DFT results

Calculations on rocksalt InN (space group Fm-3m) with DFT-PBE (remark: doubtful) yield a near-Fermi-level density of states (DOS, window half-width ≈ 0.2 eV) of 0.027 states/eV per atom.
With DFT (LDA), we obtain for Sn<sub>2</sub>Sb<sub>2</sub>O<sub>5</sub> (space group P-3m1) a near-Fermi-level density of states (DOS, window half-width ≈ 0.2 eV) of 0.144 states/eV per atom.
With MACE-MPA-0+D3(BJ) (machine-learned potential), we obtain for GaAlP<sub>2</sub>Se<sub>8</sub> (space group C2) (remark: without LO-TO splitting) a highest optical phonon frequency at Γ of 396 cm-1.
Calculations on AlAgSSe (space group R3m) with MACE-MPA-0 (machine-learned potential) yield an E<sub>f</sub> of -0.54 eV/atom.
Calculations on BiPN<sub>2</sub>Cl<sub>4</sub> (space group Cm) with PBE+D3(BJ) yield an E<sub>f</sub> of -0.20 eV/atom.
Calculations on SnGeSi2O8 (space group Pm) (-2% biaxial strain in the (010) plane) with DFT (LDA) yield a strain-induced change in total energy of 10.88 meV/atom and an avg. in-plane stress (+ = tension) of -10.07 GPa.
Calculations on HfO<sub>2</sub> (space group P4<sub>2</sub>/nmc) (uniaxially strained by +2% along [001], zero transverse strain) with DFT-PBEsol yield a mean nearest-neighbour distance of 2.060 Å, a shortest center-to-vertex distance in the Hf coordination polyhedron of 2.060 Å and a longest Hf–X distance (X = first-shell neighbor) of 2.389 Å.
With SevenNet-l3i5 (machine-learned potential), we obtain for TiSiN<sub>2</sub>O (space group Cc) an atomic volume of 14.4 Å^3/atom.
Calculations on Pb2HfTiO6 (space group R3m) with DFT-PBEsol yield an electron effective mass of 1.17 m_e.
Calculations on NiTi<sub>3</sub>Si<sub>4</sub> (space group Pm) (+1.5% uniaxial strain parallel to [010]) with DFT (LDA) yield a calculated band gap of 0.00 eV.
Calculations on MgGeNP (space group P3m1) with MACE-MPA-0 (machine-learned potential) yield a bulk modulus B<sub>0</sub> of 101 GPa.
Calculations on Ca<sub>3</sub>P<sub>2</sub> (space group P-3m1) (uniaxially strained by +2% along [11-20], zero transverse strain) with GLLB-SC yield a harmonic average of the effective mass of holes over crystal directions of 0.543 m_e.
Calculations on GeSiC<sub>2</sub> (space group P3m1) (+1.2% equibiaxial strain in (11-20)) with GFN1-xTB (tight binding) yield a minimum optical phonon frequency ω<sub>min</sub> at the Γ point (imaginary modes negative) of 182.8 cm-1.
With PBE+D3(BJ), we obtain for CuBiCl4 (space group C2/m) an atomic volume of 25.4 Å^3/atom.
Calculations on GaAlMn<sub>6</sub>C<sub>2</sub> (space group P4/mmm) (lattice fixed to that of Mn<sub>6</sub>InGaC<sub>2</sub>) with WC yield a near-Fermi-level density of states (DOS, window half-width ≈ 0.2 eV) of 0.807 states/eV per atom, a spin polarization around the Fermi energy of -31.13 % and a maximum spin magnetic moment on a single atom of 2.653 μ_B.
With DFT-PBE, we obtain for TiHfSn<sub>2</sub>O<sub>6</sub> (space group Pmm2) (lattice fixed to that of Ge<sub>2</sub>HfTiO<sub>6</sub>) a mean nearest-neighbour distance of 2.002 Å and a mean Sn-site bond distance (CN = 4) of 2.407 Å.
Calculations on Cs<sub>2</sub>S<sub>3</sub> (space group Cmc2<sub>1</sub>) (-1% equibiaxial strain in (010)) with DFT-PBEsol yield a longest S–X distance (X = first-shell neighbor) of 2.090 Å and a strain perpendicular to the (010) plane of 0.985 %.
Calculations on LuTaO4 (space group P2/c) with DFT-PBE yield a unit-cell edge length a of 5.006 Å, a cell length b of 5.755 Å, a unit cell dimension c of 5.248 Å, a volumetric mass density of 9.239 g/cm3, a mean nearest-neighbour distance of 1.983 Å and a β (conventional cell) of 93.29 degrees. Measurements on LuTaO4 (P2/c) find a = 5.237, b = 5.424, c = 5.058 Å (M'-type fergusonite, P2/a, ceramic, P2/a setting, powder XRD, on the paper's own axes). Measurements on LuTaO4 (phase not stated) find a density of 9.75 g/cm³.
With GW (G₀W₀@PBE), we obtain for ZnCdSSe (space group P3m1) (+2% equibiaxial strain in (0001)) a calculated minimum direct band gap of 1.867 eV. In experiments on Cd0.5Zn0.5S0.5Se0.5 (wurtzite, P63mc), the band gap is 2.43 eV (film, 300 K, optical transmission).
With MACE-MPA-0 (machine-learned potential), we obtain for Mn3ZnO4 (space group R-3m) an arithmetic mean of the Voigt and Reuss shear moduli of 52.69 GPa, a VRH Young's modulus of 143.5 GPa, an elastic stiffness coefficient c<sub>11</sub> of 264.0 GPa, an elastic stiffness coefficient c<sub>12</sub> of 143.7 GPa, an elastic stiffness coefficient c<sub>13</sub> of 118.4 GPa and an elastic stiffness coefficient c<sub>33</sub> of 268.6 GPa.
Calculations on RuTiW<sub>2</sub>O<sub>8</sub> (space group P2/m) (+2% equibiaxial strain in (001)) with DFT-r2SCAN yield a near-Fermi-level density of states (DOS, window half-width ≈ 0.4 eV) of 0.432 states/eV per atom.
Calculations on RuAsP (space group Pmn2<sub>1</sub>) with DFT-PBE (remark: doubtful: it includes the strain energy of another functional's geometry) yield an E<sub>f</sub> of -0.48 eV/atom.
With GFN1-xTB (tight binding), we obtain for Sn<sub>3</sub>Ge<sub>3</sub>Si<sub>2</sub> (space group P3m1) (+1% equibiaxial strain in (11-20)) a strain-induced change in total energy of 1.799 meV/atom and an avg. in-plane stress (+ = tension) of 1.063 GPa.
Calculations on Ti<sub>2</sub>HfBa<sub>3</sub>O<sub>9</sub> (space group Amm2) (+1.2% uniaxial strain parallel to [001]) with DFT-r2SCAN yield a unit-cell edge length a of 12.00 Å, a cell length b of 5.798 Å, a unit cell dimension c of 5.900 Å, a volumetric mass density of 6.715 g/cm3, a mean nearest-neighbour distance of 2.107 Å and a shortest center-to-vertex distance in the Ti coordination polyhedron of 1.851 Å.
Calculations on Zn<sub>7</sub>HgSe<sub>4</sub>S<sub>4</sub> (space group Pm) (biaxially strained by +2% in the (001) plane, cell otherwise fixed) with DFT-PBE yield a harmonic average of the effective mass of holes over crystal directions of 0.283 m_e, a strain-induced change in total energy of 7.146 meV/atom and an avg. in-plane stress (+ = tension) of 2.589 GPa.
With DFT-PBE, we obtain for 3C-SiC (remark: doubtful: it includes the strain energy of another functional's geometry) an energy per atom referenced to the R3m structure of -1.06 meV/atom.
Calculations on ScInO<sub>3</sub> (space group P6<sub>3</sub>/mmc) with GW (G₀W₀@PBEsol) yield a calculated band gap of 3.63 eV.
With DFT-PBE, we obtain for SnTiS<sub>2</sub>Se<sub>2</sub> (space group Cm) (-3.6% uniaxial strain parallel to [100]) (remark: doubtful: the average over energy may be far from the value at the Fermi level itself, and can even change the other way) a near-Fermi-level density of states (DOS, window half-width ≈ 0.4 eV) of 0.268 states/eV per atom.
With DFT-r2SCAN, we obtain for alpha-CsCrCl3 (space group P63/mmc) (no spin) a near-Fermi-level density of states (DOS, window half-width ≈ 0.2 eV) of 1.770 states/eV per atom.
Calculations on Zr<sub>3</sub>HfS<sub>8</sub> (space group C222) with DFT (LDA) (remark: doubtful: the gap is so narrow that the bands may be crossed or inverted) yield a calculated band gap of 0.04 eV.
With PET-OMat-S (machine-learned potential), we obtain for Cd<sub>8</sub>S<sub>3</sub>Te<sub>5</sub> (space group P3m1) (+1% uniaxial strain parallel to [0001]) a strain-induced change in total energy of 0.536 meV/atom and a uniaxial stress (+ tensile, − compressive) of 0.532 GPa.
With DFT-PBEsol, we obtain for an ultrathin sheet of Sn<sub>3</sub>HfS<sub>8</sub> (biaxial in-plane strain ε = +1%) a calculated minimum direct band gap of 0.910 eV.